Computed values

Y₄AgZn [P4/mmm]
functional: GGA-PBEsol
remark: without LO-TO splitting
highest-frequency Γ mode without LO–TO splitting: 145 1/cm

cubic boron arsenide, under biaxial strain of +2% in the (110) plane, other dimensions fixed
functional: PET-OMat-S (machine-learned potential)
remark: without LO-TO splitting
highest-frequency Γ mode without LO–TO splitting: 671 1/cm
observed: unstrained BAs (zinc blende, F-43m): highest zone-centre phonon = 697.7 cm⁻¹ (single crystal, Raman spectroscopy)